Q: What does r2SCAN+rVV10 give for hexagonal ordered CuSe0.75S0.25 (space group P63/mmc)?
A: The volume per atom is 18.7 Å^3/atom.

Q: What does HSE give for rhombohedral ordered PbHf0.25Ti0.75O3 (space group R-3m)?
A: The volume per atom is 13.8 Å^3/atom.

Q: What does HSE give for monoclinic ordered Cu2MgHf0.5Ti0.5O4 (space group C2)?
A: The volume per atom is 12.0 Å^3/atom.

Task: estimate the r²SCAN result for tetragonal Zr2O3 (zirconium oxide) (space group P-4m2).
Answer: volume per atom 11.3 Å^3/atom

Task: estimate the r²SCAN result for rhombohedral Ga2Al5 intermetallic (space group R-3m).
Answer: volume per atom 16.3 Å^3/atom

Q: What does r2SCAN+rVV10 give for monoclinic Pt2SnSb2Te (space group P21)?
A: The volume per atom is 22.8 Å^3/atom.

Task: estimate the r²SCAN result for tetragonal Be8GeSi2As2Se7 (space group P-4m2).
Answer: volume per atom 18.0 Å^3/atom

Task: estimate the vdW-DF3-opt2 result for BaCuInS3 (space group Cmcm).
Answer: volume per atom 21.8 Å^3/atom

Q: What does r²SCAN give for ZrCdTl2 (space group P4/mmm)?
A: The volume per atom is 22.8 Å^3/atom.

Task: estimate the r²SCAN result for Rb2Au3 (space group Immm).
Answer: volume per atom 29.2 Å^3/atom
As measured, Rb2Au3 (Immm) has a volume of 28.51 Å³/atom (diffraction).

Task: estimate the r²SCAN result for monoclinic Ti3TaFe2NiIrAs4 (space group P2).
Answer: volume per atom 15.3 Å^3/atom

Q: What does r2SCAN+U give for monoclinic Na4CrSbO6 (space group C2)?
A: The volume per atom is 11.2 Å^3/atom.

Task: estimate the r²SCAN result for trigonal Pd3CuZn5 intermetallic (space group P-31m).
Answer: volume per atom 13.7 Å^3/atom

Task: estimate the r²SCAN result for tetragonal AgCu2VSe4 (silver copper vanadium selenide) (space group P-42m).
Answer: volume per atom 24.0 Å^3/atom

Q: What does r²SCAN give for cubic ScMn3Co4Sb4 (scandium manganese cobalt antimonide) (space group P-43m)?
A: The volume per atom is 17.5 Å^3/atom.

Task: estimate the r2SCAN+U result for tetragonal RhVO4 (rhodium vanadium oxide) (space group P43).
Answer: volume per atom 10.3 Å^3/atom